compound & space group & system & functional & remark & result & observed \\
\hline
2H-gallium(III) phosphide & - & pressurized to 1 GPa & DFT (r2SCAN) & - & (V − V$_{0}$)/V$_{0}$ -1.110 % & - \\
SnGe$_{2}$C & R3m, no. 160 & - & PET-OMAD-S (machine-learned potential) & - & Voigt–Reuss–Hill shear modulus 50.95 GPa; Young's modulus E in the Hill approximation 128.3 GPa; elastic stiffness coefficient c$_{11}$ 166.6 GPa; elastic stiffness coefficient c$_{12}$ 52.31 GPa; elastic stiffness coefficient c$_{13}$ 41.71 GPa; elastic stiffness coefficient c$_{33}$ 193.5 GPa & - \\
Ac$_{2}$NTeI & C2/m, no. 12 & - & DFT (PBEsol) & - & mean atomic volume 33.2 Å3/atom & - \\
MoCu$_{4}$Al$_{3}$ & P4/mmm, no. 123 & in the MoRu$_{4}$Al$_{3}$ lattice & mTASK & - & net spin moment 0.22 μB per atom & - \\
CdIn$_{2}$Se$_{4}$ (cadmium indium selenide) & I-42m, no. 121 & - & DFT (r2SCAN) & doubtful & mean high-frequency relative permittivity 6.647; long-wavelength refractive index n$_{∞}$ averaged over polarisation directions 2.578 & - \\
HfCu$_{4}$Ga & F-43m, no. 216 & - & MS-B86bl & - & mean density of states in a window of roughly ±0.2 eV centred on E$_{F}$ 0.550 states/eV per atom & - \\
Nb2Pt & I4/mcm & - & hybrid DFT (HSE06) & - & bulk elastic modulus 233 GPa & - \\
gamma-gallium(II) selenide & R3m, no. 160 & +0.8% uniaxial strain parallel to [11-20] & BEEF-vdW & - & elastic strain energy 0.361 meV/atom; σ$_{uniaxial}$ (tensile > 0) 0.604 GPa & - \\
AgIn$_{2}$BiS$_{2}$ & I-4m2, no. 119 & - & r2SCAN+D3(BJ) & - & mean density of states in a window of roughly ±0.2 eV centred on E$_{F}$ 0.107 states/eV per atom & - \\
Sn5GeSiC3 & Cm & - & hybrid DFT (HSE06) & - & mean atomic volume 20.0 Å3/atom & - \\
Nb$_{5}$Ni & Cmmm, no. 65 & pressurized to 20 GPa & DFT (PBEsol) & - & calculated band gap E$_{g}$ 0.00 eV & - \\
Al$_{5}$PAsSb$_{3}$ & Imm2, no. 44 & pressurized to 1 GPa & PBEsol+D3 & - & calculated band gap E$_{g}$ 0.87 eV & - \\
Ca$_{5}$B$_{3}$O$_{9}$F & Cm, no. 8 & pressurized to 4 GPa & DFT (r2SCAN) & - & mean atomic volume 12.1 Å3/atom & Ca5B3O9F (Cm) at ambient pressure: volume = 12.59 Å³/atom (diffraction) \\
davemaoite (calcium metasilicate) & Pm-3m, no. 221 & +4.5% equibiaxial strain in (110) & DFT (r2SCAN) & - & mean atomic volume 9.8 Å3/atom & unstrained CaSiO3 (P-1): volume = 12.18 Å³/atom (diffraction) \\
Ta$_{8}$Co$_{3}$C & P422, no. 89 & - & DFT (PBEsol) & - & calculated band gap E$_{g}$ 0.00 eV & - \\
SrZnC$_{2}$O$_{6}$ & R-3, no. 148 & +0.75% equibiaxial strain in (10-10) & BEEF-vdW & - & mean atomic volume 12.3 Å3/atom & - \\
Ga2AlNAs2 & I-4m2 & at 2.5 GPa & DFT (PBEsol) & - & softest optical mode frequency at q = 0 (negative if unstable) 65.73 cm-1 & - \\
RuO$_{2}$ (ruthenium(IV) oxide) & P4$_{2}$/mnm, no. 136 & +2% equibiaxial strain in (110) & HISS & - & mean density of states in a window of roughly ±0.2 eV centred on E$_{F}$ 0.107 states/eV per atom & - \\
Na$_{3}$RbAg$_{2}$Bi$_{2}$ & Pm, no. 6 & - & PET-OMat-S+D3(BJ) (machine-learned potential) & - & softest optical mode frequency at q = 0 (negative if unstable) 43.09 cm-1 & - \\
InAsS4 & I-4 & - & TM & - & CBM effective mass 0.76 mₑ & - \\
Al$_{4}$P$_{2}$AsSb & Amm2, no. 38 & +0.75% equibiaxial strain in (001) & hybrid DFT (HSE06) & - & calculated direct gap E$_{g}$,dir 1.321 eV & - \\
NaTl$_{2}$TaO$_{4}$ & Cm, no. 8 & - & DFT (r2SCAN) & - & mean atomic volume 19.0 Å3/atom & - \\
HfTaZn2 & P4/mmm & - & PET-OMat-S (machine-learned potential) & without LO-TO splitting & highest phonon wavenumber at q = 0 (without LO–TO splitting) 197 cm-1 & - \\
AuZn$_{5}$ & P-62m, no. 189 & pressurized to 10 GPa & DFT-LDA & - & mean density of states in a window of roughly ±0.2 eV centred on E$_{F}$ 0.150 states/eV per atom & - \\
LaNi2PN & Cmcm & - & hybrid DFT (HSE06) & - & mean atomic volume 13.6 Å3/atom & - \\
PdNiF$_{6}$ & R-3, no. 148 & sheared by +0.75% between the [0001] and [11-20] axes & DFT (PBEsol) & - & net spin moment 0.25 μB per atom & unstrained PdNiF6 (LiSbF6 type, R-3): saturation moment per atom = 0.177 μB (4.2 K, magnetization vs 1/H) \\
Ca2HgNSb & P4/mmm & - & PET-MAD-S 1.6 (machine-learned potential) & - & heat of formation -0.74 eV/atom & - \\
In$_{2}$GaBSb$_{4}$ & Pmm2, no. 25 & - & DFT (r2SCAN) & - & mean atomic volume 28.9 Å3/atom & - \\
In$_{3}$AlSe$_{6}$ & R3, no. 146 & in the In$_{3}$AlS$_{6}$ lattice & DFT (PBEsol) & - & softest optical mode frequency at q = 0 (negative if unstable) 43.56 cm-1 & - \\
TiAgAl & Immm & - & hybrid DFT (HSE06) & - & mean density of states in a window of roughly ±0.2 eV centred on E$_{F}$ 0.679 states/eV per atom & - \\
Mo2TiS5Se & Cm & - & r2SCAN+rVV10 & - & mean density of states in a window of roughly ±0.2 eV centred on E$_{F}$ 0.271 states/eV per atom & - \\
SrSn$_{2}$Te$_{3}$ & P-3m1, no. 164 & - & DFT (r2SCAN) & doubtful & mean high-frequency relative permittivity 14.82; long-wavelength refractive index n$_{∞}$ averaged over polarisation directions 3.849 & - \\